Simulation summary

Ti2Cu3 (I4/mmm)
functional: PBEsol
cell volume per atom: 13.4 A^3/atom
measured: volume = 13.77 Å³/atom (diffraction)

Tl2Ag2SeS (P2_1/m), SL with (m, n) = (2, 2)
functional: PBEsol
optical absorption threshold at 10 per micron: 0.971 eV
reflectance at 589 nm: 41.91 %
refractive index n (λ = 589 nm): 4.011
extinction coefficient at 589 nm: 1.584
refractive index n (λ = 193 nm): 1.376
extinction coefficient at 193 nm: 2.252

Ti2PSe2, nanosheet, two monolayers in the same orientation, selenium above phosphorus
functional: rVV10
DOS near EF (about ±0.2 eV): 0.430 states/eV per atom
adhesion energy between the two layers: 0.476 J/m2

RaN2 (C2/c)
functional: r2SCAN
length of lattice vector a: 7.352 Å
unit-cell edge length b: 4.521 Å
c-axis lattice parameter: 7.538 Å
D_calc: 6.971 g/cm3
average nearest-neighbor distance: 1.733 Å
lattice parameter β (conventional cell): 105.0 °

L12 TaCo3 (Pm-3m)
functional: HSE06
calculated VBM–CBM gap: 0.00 eV

MgHgCd2Se4 (P2221), 2 + 2 superlattice
functional: r2SCAN
CBM effective mass: 0.10 m₀

Hf2Sn2S2Se5Te (P3m1), SL with (m, n) = (2, 2)
functional: r²SCAN-L
DOS near EF (about ±0.4 eV): 0.126 states/eV per atom

ZnSiAsP (P-4), SL with (m, n) = (2, 2)
functional: DD-r²SCANH
calculated VBM–CBM gap: 1.87 eV